First-principles data

diamond cubic Si by HSE06@PBE -> theoretical band gap 1.13 eV [measured: band gap 1.1 eV (diamond cubic)]
Bi₂SeTe₂ (R3m) by LDA -> theoretical smallest direct gap 0.283 eV [measured: Bi2SeTe2 (R-3m): band gap 0.3 eV]
ZrWC₂, (112̄0)-cut slab, about 9 Å thick (on the ordered crystal's own axes), with Mo for the outermost W by r2SCAN -> density of states within about 0.2 eV of the Fermi level 0.533 states/eV per atom
Cr₂GaC MAX phase (P6₃/mmc) by r2SCAN -> density of states within about 0.4 eV of the Fermi level 0.820 states/eV per atom
In₂AlNP₂ (P3m1), (112̄0) surface, 5.8 Å film by HSE06 -> ionization potential 5.67 eV
Bi₂Sb₄Te₉ (C2/m), two-dimensional structure, 1 layer by LDA -> theoretical smallest direct gap 0.954 eV
B2 ScRu (Pm3̄m), (110) surface, 4.5 Å film by LDA -> density of states within about 0.2 eV of the Fermi level 1.647 states/eV per atom
MoSeTe (P63mc), sheet, 2 layers by PBE (remark: doubtful) -> ionization potential 5.51 eV
NaLiNb₂Br₁₂ (Pc) by HSE06@PBE -> theoretical band gap 2.82 eV
WC-type NbN, P_{N} center, 1 in 18 by PBEsol -> substitution energy 2.85 eV
CdHgZn₃S₅ (R3m), (112̄0) surface, 7.8 Å film by PBEsol -> mean distance to the nearest neighbour 2.316 Å, distance between the film's outermost nuclei 6.759 Å, shortest distance between two atoms 2.242 Å
In₃P₂As (P3m1), (112̄0) surface, 8.4 Å film by r2SCAN -> theoretical band gap 1.46 eV
zinc-blende HfC, (110) surface, 8.9 Å film by LDA (remark: doubtful) -> work function 2.96 eV [measured: HfC (Fm-3m): work function 3.47 eV (298 K)]
Y₂Se₃, v_{Y}[0] center in a sheet, 35-atom cell by PBE -> net spin moment of the cell 3 μB, largest spin moment on one atom 0.397 μB
HfAl (P6̄m2), (112̄0) surface, 7.7 Å film by PBE -> mean distance to the nearest neighbour 2.849 Å, distance between the film's outermost nuclei 5.912 Å, shortest distance between two atoms 2.724 Å
InGaS2 (P-3m1) by PBE0@PBE -> theoretical band gap 2.49 eV
Ni₂₀B₆Sn₃ (Fm3̄m), v_{Ni}[0] center (14-fold site), 29-atom cell by LDA -> largest spin moment on one atom 0.000 μB
rhombohedral perovskite LaGaO₃, (112̄0) surface, 8.4 Å film by PBE -> ionization potential 6.07 eV
CdHgS₂ (P3m1), (112̄0) surface, 4.1 Å film by PBEsol -> surface energy 0.27 J/m²
In4PAsSb2 (R3m), Si substituting for In (next to 3 P and 1 Sb), under -0.5% of biaxial strain in the (0001) plane, 25% Si by r2SCAN (remark: doubtful) -> density of states within about 0.4 eV of the Fermi level 0.181 states/eV per atom
Sr₂ZrTiO₆ (I4/m), (100) surface, 5.7 Å film by r2SCAN -> surface energy 1.08 J/m²
2H-TaS₂, two-dimensional structure, 2 layers by r2SCAN -> work function 6.08 eV [measured: TaS2 (P63/mmc): work function 5.6 eV]
AlN (F-43m), (110) surface, 20.1 Å film by r2SCAN -> surface energy 2.54 J/m²
PdTe₂ (P3̄m1), (101̄0) surface, 17.7 Å film by PBE -> mean distance to the nearest neighbour 2.686 Å, distance between the film's outermost nuclei 16.46 Å, shortest distance between two atoms 2.674 Å